Simulation summary

orthorhombic Ca2MnO3 (Immm, orthorhombic)
functional: PBEsol+U
density of states within about 0.2 eV of the Fermi level: 0.098 states/eV per atom
spin polarisation near the Fermi level: -3.39 %
largest spin moment on one atom: 3.640 μB

rhombohedral In3AlP4 (R3m, rhombohedral), sheared by +2.25% between the [11-20] and [0001] axes
functional: HSE06
computed smallest direct gap: 1.885 eV
measured: In3AlP4 (alloy, P63mc): band gap 2.05 eV (nanostructure, 300 K, cathodoluminescence)

tetragonal Ti2Rh (I4/mmm, tetragonal), (100) plane strained biaxially by -1%
functional: HSE06
volume: 14.9 Å³ per atom

hexagonal TiWS2Te2 (P-6m2, hexagonal)
functional: rVV10
shear modulus (Hill average): 23.12 GPa
Young's modulus (Hill average): 59.45 GPa
elastic constant C11: 128.2 GPa
elastic constant C12: 36.05 GPa
elastic constant C13: 19.36 GPa
elastic constant C33: 53.30 GPa

trigonal BaMgAsH (P3m1, trigonal)
functional: DD-RSH-CAM
computed smallest direct gap: 3.010 eV

tetragonal BaGeP2 (I-42d, tetragonal)
functional: PBEsol
electron effective mass: 0.34 electron masses

FeB-type MnB (Pnma, orthorhombic), (100) plane strained biaxially by +2%
functional: r2SCAN+rVV10
density of states within about 0.2 eV of the Fermi level: 0.213 states/eV per atom
spin polarisation near the Fermi level: -18.71 %
largest spin moment on one atom: 2.236 μB

rhombohedral Ag3AuTeSe (R3, rhombohedral), (0001) plane strained biaxially by +0.8%
functional: HSE06
computed smallest direct gap: 1.513 eV
energy relative to the unstrained cell: 0.801 meV/atom
mean in-plane stress, positive in tension: 0.628 GPa

cubic YAg4In (F-43m, cubic)
functional: optB88-vdW
remark: doubtful: the average over energy may be far from the value at the Fermi level itself, and can even change the other way
density of states within about 0.2 eV of the Fermi level: 0.161 states/eV per atom

orthorhombic TaTiC2 (Pmmn, orthorhombic)
functional: PBEsol
remark: without LO-TO splitting
highest zone-center phonon: 666 cm⁻¹

trigonal CdZn2Se3 (P3m1, trigonal), at 1.5 GPa
functional: PBEsol
remark: without LO-TO splitting
highest zone-center phonon: 234 cm⁻¹

orthorhombic NbGa (Cmcm, orthorhombic), (010) plane strained biaxially by -1%
functional: PBEsol
remark: without LO-TO splitting
highest zone-center phonon: 313 cm⁻¹